Computed values

Within TASK, In$_2$CaPo$_4$ (I422) is found to have a hole mass (harmonic mean over directions) of 0.222 m_e.
Within GGA-PBEsol, Ca2OF2 (P-3m1) is found to have a lowest optical phonon at the zone centre (negative if imaginary) of 155.1 cm⁻¹, a mean electronic relative permittivity of 2.901, a long-wavelength refractive index (mean over directions) of 1.703 and a birefringence (extraordinary less ordinary index) of -0.069.
Within r2SCAN meta-GGA, La2Ir4GaPb3 (P-4m2) is found to have a density of 12.93 g/cm³, a mean distance to the nearest neighbour of 2.813 Å, a lattice constant a of 4.468 Å, a lattice constant c of 11.18 Å and a mean distance from the Pb site to its first shell of neighbours of 2.675 Å.
Within HSE06 hybrid DFT, CrPbZnMgO$_6$ (R3) is found to have a theoretical band gap of 1.28 eV.
When C7H5N (Pc) is measured, the volume is 10.72 Å³/atom (135 K, diffraction). cyanobenzene (C$_7$H$_5$N) (Pc) was studied in r2SCAN+D3(BJ), where its volume equals 10.1 Å³ per atom.
Within HSE06 hybrid DFT, the cadmium tin zinc oxide CdSnZn$_2$O$_4$ (P2/m) (using the MgSnZn$_2$O$_4$ cell parameters) is found to have a theoretical smallest direct gap of 2.048 eV.
Ga$_2$ZnIr$_2$Co$_2$Fe (Imma) was studied in MACE-MPA-0 (machine-learned potential), where its transverse speed of sound in a polycrystal equals 2.513 km/s and its elastic Debye temperature equals 356.0 K.
Within r2SCAN meta-GGA, the indium sulfide In$_3$S$_4$ (Fd$\bar{3}$m) (ε$_{biax}$ = +2% in the (001) plane, all other strains zero) is found to have a mean distance to the nearest neighbour of 2.629 Å, a shortest distance from S to its first shell of neighbours of 2.607 Å and a longest distance from S to its first shell of neighbours of 2.707 Å.
Within r2SCAN meta-GGA, SnSi$_5$N$_8$ (Pm) (under +2.25% shear between [010] and [001]) is found to have a mean electron effective mass of 0.53 electron masses.
Sc$_3$Sb$_2$Bi (P6$_3$/mmc) was studied in GGA-PBEsol, where its density of states within about 0.4 eV of the Fermi level equals 0.275 states/eV per atom.
Within r2SCAN+rVV10, PbSiC$_2$ (Pmm2) (using the SnSiC$_2$ cell parameters) is found to have a mean distance to the nearest neighbour of 1.877 Å and a mean distance from the Pb site to its 4 nearest neighbours of 2.569 Å.
Within MACE-MPA-0 (machine-learned potential), the ruthenium cobalt aluminum carbide RuCo$_2$AlC (P4/mmm) is found to have a shear modulus (Hill average) of 97.57 GPa, a Young's modulus (Hill average) of 254.7 GPa, an elastic constant C11 of 371.7 GPa, an elastic constant C12 of 140.9 GPa, an elastic constant C13 of 129.8 GPa and an elastic constant C33 of 417.7 GPa.
the silver vanadium fluoride AgVF$_6$ (R$\bar{3}$) was studied in WC, where its theoretical band gap equals 1.11 eV.
Sc3TiO (Pm-3m) (on the lattice of Sc3SnO) was studied in r2SCAN meta-GGA (remark: doubtful: differences from other cells or methods may come from unequal k-meshes, smearings or other settings), where its largest spin moment on one atom equals 1.665 μB.
SnGe2STe2 (P-3m1) was studied in HSE06 hybrid DFT, where its theoretical band gap equals 0.00 eV.
Within r2SCAN meta-GGA, TaMnPd$_6$ intermetallic (P4/mmm) is found to have an elastic constant C13 of 154.9 GPa, an elastic constant C33 of 276.9 GPa, an elastic constant C44 of 117.1 GPa, a largest spin moment on one atom of 4.364 μB, a Poisson's ratio (Hill average) of 0.305 and a longitudinal speed of sound in a polycrystal of 5.029 km/s.
Within vdW-DF2, Sc2FeRu3C2P2 (Cm) (+1.6% biaxial strain in the (100) plane) is found to have a density of states within about 0.2 eV of the Fermi level of 0.413 states/eV per atom.
Ti$_5$Co$_3$ intermetallic (P4/mmm) (under an applied pressure of 6 GPa) was studied in r2SCAN meta-GGA, where its density of states within about 0.2 eV of the Fermi level equals 0.683 states/eV per atom, its spin polarisation near the Fermi level equals 19.38 % and its largest spin moment on one atom equals 1.251 μB.
CuZnAlSe3 (Cm) was studied in AM05, where its theoretical band gap equals 0.65 eV.
Within GGA-PBEsol, hafnium(IV) selenide (HfSe$_2$) (Pnma) is found to have a volume of 20.0 Å³ per atom.
Ti$_5$NbIr$_6$ intermetallic (Immm) was studied in BLYP, where its density of states within about 0.4 eV of the Fermi level equals 0.664 states/eV per atom.
In experiments on unstrained Ru (P63/mmc), the volume is 13.55 Å³/atom (diffraction). ruthenium metal (Ru) (ε$_{biax}$ = -1.6% in the (0001) plane) was studied in DFT-LDA, where its volume equals 12.7 Å³ per atom.
Within MACE-MPA-0 (machine-learned potential), Al3As2Sb (Immm) is found to have a lowest optical phonon at the zone centre (negative if imaginary) of 57.67 cm⁻¹.
Tl2BaPtO4 (I-4m2) (on the lattice of K2BaPtO4) was studied in r2SCAN meta-GGA (remark: doubtful: a missing or small moment may come from starting with too little spin, or none), where its density of states within about 0.2 eV of the Fermi level equals 1.159 states/eV per atom.